SevenNet-l3i5 (machine-learned potential) run on orthorhombic Ti₂VO₄ in Fdd2, orthorhombic (remark: doubtful: it relaxed to a cell whose proportions differ from the given one's by over 8%) finished: volume = 10.4 Å³ per atom
PBEsol run on monoclinic Ga₃Al₂P₄As in Cm, monoclinic finished: volume = 20.7 Å³ per atom
PBEsol run on orthorhombic PtPd₂Cu in Cmcm, orthorhombic finished: volume = 14.0 Å³ per atom
r2SCAN+D3(BJ)-ATM run on tetragonal Sr₂TaO₄ in I4/mmm, tetragonal finished: volume = 14.4 Å³ per atom
r2SCAN run on monoclinic Cu₄CoSn₂S₇ in C2, monoclinic (remark: not the ground state) finished: volume = 19.6 Å³ per atom
PBEsol run on orthorhombic Cr₃Ir in Immm, orthorhombic finished: volume = 12.0 Å³ per atom [experiment: Cr3Ir (Pm-3n): volume = 12.85 Å³/atom (diffraction)]
BEEF-vdW run on cubic Y₃LuNi₁₆Cd₄ in P-43m, cubic finished: volume = 14.7 Å³ per atom
PBEsol run on orthorhombic Zr₅TiNbBi in Amm2, orthorhombic finished: volume = 21.1 Å³ per atom